We ran GGA-PBE on a neutral vacant nitrogen site (VN) in CHfNZr (R3m, No. 160) (28-atom supercell) and found that its average nearest-neighbor outward relaxation at the defect site is 0.064 Å and its maximum host-atom displacement is 0.069 Å.
When substitutional phosphorus on the silicon site (PSi) in epsilon-iron monosilicide (25% P substitution) is calculated with GGA-PBEsol, the a is 4.415 Å, the ⟨d⟩ from the doped site to its 13 NNs is 2.541 Å and the per-atom volume change ΔV/V0 is -0.578 %.
We ran GGA-PBEsol on LaAgOS (P4/nmm) and found that its formation energy is -2.05 eV per atom.
We ran r²SCAN+rVV10 on a neutral vacant barium site (VBa) in barium disulfide (BaS2) (C2/c, No. 15) (24-atom supercell) and found that its total magnetization of the cell is 2 μB and its maximum site-projected spin moment is 0.114 μB.
When substitutional tin on the aluminum site (SnAl) (site 1 of 3) in Al3AsNP (Imm2, No. 44) (1-in-15 replacement) is calculated with PET-OMat-S (machine-learned potential), the substitution energy E_sub is 1.47 eV.
We ran WC on the (10-10) surface of Na2AgSn (P63/mmc) (4.2 Å film) and found that its theoretical Eg is 0.00 eV.
We ran GGA-PBE on a neutral vacant aluminum site (VAl) (4-fold site) in Al2NP (P3m1, No. 156) (36-atom supercell, referenced to the pure elements) and found that its energy of formation is 2.44 eV.
We ran GGA-PBEsol on substitutional arsenic on the silicon site (As_Si) (next to 1 Ge, 4 Si, 3 V and 2 W) in Ge2Si6VW3 (C2/m, No. 12) (1-in-18 replacement) and found that its a is 7.904 Å, its cell length b is 4.552 Å, its c is 9.093 Å, its ⟨d⟩ from the doped site to its 10 NNs is 2.653 Å and its per-atom volume change ΔV/V0 is 0.481 %.
We ran PET-OMAD-S (machine-learned potential) on α-germanium telluride and found that its cell volume per atom is 26.1 Å3/atom. Measurements on GeTe (Fm-3m) find a volume of 27.27 Å³/atom (diffraction).
We ran r²SCAN on Co3Ni3Pt2 (Pmmm, No. 47) and found that its density of electronic states g(E) within roughly 0.4 eV on either side of the Fermi level is 0.862 states/eV per atom, its spin polarization around the Fermi energy is -68.42 % and its maximum site-projected spin moment is 2.106 μB.
When A-type yttria(0001) surface (film thickness 17.7 Å) is calculated with HSE06@PBE, the valence band maximum below the vacuum level is 7.51 eV.
We ran PBEsol+D3(BJ) on a neutral O vacancy (site 3 of 3) in GeSi3O8 (Cmmm) (24-atom cell) and found that its theoretical largest eigenvalue gap in the neighborhood of the Fermi level is 2.472 eV and its theoretical energy of the lowest unoccupied state relative to the highest occupied state is 2.472 eV.
We ran PET-OMat-S (machine-learned potential) on Na3As-type rubidium arsenide and found that its formation energy is -0.26 eV per atom.
We ran HSE06@PBE on a film, in (110) orientation, of gallium arsenide (GaAs) (t ≈ 10 Å, outermost As atoms replaced with Sb) and found that its theoretical Eg is 0.93 eV.
We ran GGA-PBEsol on NaNbSe2(11-20) surface (P6_3/mmc, No. 194) (film thickness 3.5 Å) and found that its mean nearest-neighbor separation is 2.649 Å, its film thickness measured between the outermost atomic centers is 2.147 Å and its shortest interatomic distance is 2.560 Å.
When ordered AlP0.5Sb0.5 (P3m1, No. 156) is calculated with HSE06@PBE, the theoretical Eg is 0.85 eV.
When CTaW(11-20) surface (P3m1, No. 156) (film thickness 7.7 Å) is calculated with LDA, the workfunction is 4.26 eV.
When the (110) surface of AgNiCuAl (P4mm) (8.2 Å film) is calculated with GGA-PBEsol (remark: doubtful), the density of electronic states g(E) within roughly 0.2 eV on either side of the Fermi level is 0.491 states/eV per atom.
When Sr3ZrTi2O9 (Cmmm) is calculated with r²SCAN, the me* is 0.67 m_e.
When a neutral vacant aluminum site (VAl) (site 6 of 6) in Al6As5P (P3m1, No. 156) (48-atom supercell) is calculated with GGA-PBEsol, the theoretical largest eigenvalue gap in the neighborhood of the Fermi level is 0.804 eV and the theoretical energy of the lowest unoccupied state relative to the highest occupied state is 0.000 eV.
When a neutral vacant carbon site (VC) in CN2Ti3 (C2/m, No. 12) (30-atom supercell) is calculated with GGA-PBEsol, the average nearest-neighbor outward relaxation at the defect site is 0.101 Å and the maximum host-atom displacement is 0.115 Å.
When the (0001) facet of ecandrewsite (zinc metatitanate) (film thickness 4.6 Å) is calculated with PBE+U, the theoretical Eg is 3.23 eV. As measured, bulk ZnTiO3 (R-3) has a band gap of 3.1 eV.
When neutral silicon on the germanium site (SiGe) (next to 4 Ge) in ordered Ge0.4Si0.6 (R3m, No. 160) (40-atom supercell) is calculated with GGA-PBE, the theoretical largest eigenvalue gap in the neighborhood of the Fermi level is 0.469 eV and the theoretical energy of the lowest unoccupied state relative to the highest occupied state is 0.469 eV.
When α-zirconium monosilicide(010) surface (film thickness 5.7 Å) is calculated with rVV10, the density of electronic states g(E) within roughly 0.2 eV on either side of the Fermi level is 0.432 states/eV per atom.
When Al3As2P (Cm, No. 8) is calculated with HSE03, the theoretical Eg is 2.00 eV.
We ran GGA-PBEsol on zinc-blende ZnSe (F-43m) (remark: doubtful) and found that its static εr is 10.4. When it is measured, the static permittivity is 9.1 (unclamped).
We ran r²SCAN on Mo substituting for Nb (site 2 of 2) in HfNb3C4 (R-3m) (1 in 12) (remark: doubtful: it includes the strain energy of another functional's geometry) and found that its substitution energy E_sub is 1.41 eV.
When KLaTi2O6 (Amm2) is calculated with GGA-PBEsol, the a is 7.813 Å, the cell length b is 5.501 Å and the c is 5.501 Å.
We ran MACE-MPA-0 (machine-learned potential) on TaTi(110) surface (Pm-3m, No. 221) (film thickness 4.6 Å) and found that its surface energy per unit area is 1.74 J/m2.
We ran PET-MAD-S 1.6 (machine-learned potential) on AgBa2Sb(110) surface (Fm-3m, No. 225) (film thickness 8.9 Å) and found that its surface energy per unit area is 0.50 J/m2.
When Ge4OSSeTe (Pm, No. 6) is calculated with rVV10, the frequency of the highest optical mode at Γ in the computed cell is 469.3 1/cm.
We ran GGA-PBEsol on ordered Ge0.25Si0.75(11-20) surface (R3m, No. 160) (H-terminated 7.8 Å slab) and found that its electron affinity is 3.54 eV.